[SOGGA] Zr2CrMn2Fe (C2/m) (remark: doubtful): average volume per atom = 14.0 Å³ per atom
[PET-OMat-S (machine-learned potential)] rhombohedral Zn₇S₄Se₃ (R3m, rhombohedral): average volume per atom = 21.6 Å³ per atom
[r2SCAN] rocksalt ZrC (Fm3̄m, cubic), +2% axial strain in the [111] direction: average volume per atom = 13.2 Å³ per atom; vs expt.: unstrained ZrC (Fm-3m): volume 12.98 Å³/atom (298 K, diffraction)
[vdW-DF3-opt2] rhombohedral TiPdPtTe₃Se₃ (R3, rhombohedral) (remark: doubtful: it relaxed to a cell whose proportions differ from the given one's by over 8%): average volume per atom = 23.8 Å³ per atom